Calculated properties

According to r2SCAN, plumbous bromide (space group No. 64) ((001)-plane biaxial strain: +3%, cell clamped out of plane) has a theoretical band gap of 2.86 eV. In the lab, unstrained PbBr2 (Pnma) shows a band gap of 4.1 eV (8 K, two-photon excitation spectroscopy).
At the PBE level, KMn2As2 (space group No. 139) (remark: not the ground state) shows a theoretical band gap of 0.00 eV.
According to PBEsol, Cd4S3Se (space group No. 156) has a theoretical band gap of 0.68 eV.
According to PBE, HfWO4 (space group P21/c) (+1% uniaxial strain along [010]) has a theoretical band gap of 0.00 eV.
At the HSE06@PBE level, Ga4AlBN6 (space group No. 8) shows a theoretical band gap of 3.83 eV.
According to HSE06@PBE, 6H-CdI2 (space group P-3m1) (+1.5% biaxial strain in the (0001) plane) has a theoretical band gap of 3.00 eV. Experiment gives unstrained CdI2 (phase not stated) a band gap of 3.1 eV (bulk).
According to GW (G0W0@PBE), rock-salt zinc monoxide (space group No. 225) has a theoretical band gap of 2.32 eV. Experimentally, ZnO (wurtzite, P63mc) has a band gap of 3.37 eV (bulk).
At the PBEsol level, LaRu3Si2 (space group P6/mmm) (started as P63/m) shows a theoretical band gap of 0.00 eV. In experiments on LaRu3Si2 (phase not stated), the band gap is 0 eV (a metal, no gap).
According to optB86b-vdW, V3O4 (space group Fd-3m) (remark: not the ground state) has a theoretical band gap of 0.00 eV.
At the GW (G0W0@LDA) level, silver tantalate (space group No. 221) shows a theoretical band gap of 2.94 eV.
At the PBE level, Hf2ZrTiO8 (space group C2/m) (-2.25% biaxial strain in the (001) plane) shows a theoretical band gap of 2.56 eV.
At the HSEsol level, a sheet of NiSnO2Cl2 shows a theoretical band gap of 1.72 eV.
At the TPSS level, SrTi3O6 (space group No. 123) shows a theoretical band gap of 0.00 eV.
At the LDA level, a sheet of vanadium trichloride shows a theoretical band gap of 0.00 eV.
According to GW (G0W0@PBE), zinc-blende GaP (space group F-43m) has a theoretical band gap of 2.11 eV. Measurements on it find a band gap of 2.24 eV (300 K).
At the HSE06 level, InAlAsSb (space group No. 25) shows a theoretical band gap of 0.90 eV.
According to LDA, Sc4GeO8 (space group No. 12) (at the lattice parameters of Ga4GeO8) has a theoretical band gap of 3.58 eV.
At the GLLB-SC level, ScIn2YN4 (space group No. 156) (-3% (11-20) biaxial strain) shows a theoretical band gap of 1.74 eV.
According to LDA, WMoO6 (space group No. 99) ((001)-plane biaxial strain: -1.5%, cell clamped out of plane) (remark: doubtful: the gap is so narrow that the bands may be crossed or inverted) has a theoretical band gap of 0.11 eV.
According to PBE+D3, elemental selenium (space group No. 152) has a theoretical band gap of 0.54 eV. Measurements on Se (P3121) find a band gap of 1.8 eV (0 K).
According to r2SCAN, GeSi2O6 (space group No. 21) (-1.5% (001) biaxial strain) has a theoretical band gap of 5.26 eV.
At the HSE06@PBE level, ZnSnO3 (space group R32) (at 2.5 GPa) shows a theoretical band gap of 3.08 eV. Experiment gives ZnSnO3 (R-3) at ambient pressure a band gap of 3.7 eV (powder, optical absorption).
At the HSE06 level, ScBa2TaO6 (space group No. 25) shows a theoretical band gap of 2.45 eV. In the lab, ScBa2TaO6 (Fm-3m) shows a band gap of 4.66 eV (powder, diffuse reflectance).
At the r2SCAN level, MoNi4 (space group No. 87) (+1% (001) biaxial strain) shows a theoretical band gap of 0.00 eV. Measurements on unstrained MoNi4 (I4/m) find a band gap of 0 eV (metallic, no gap).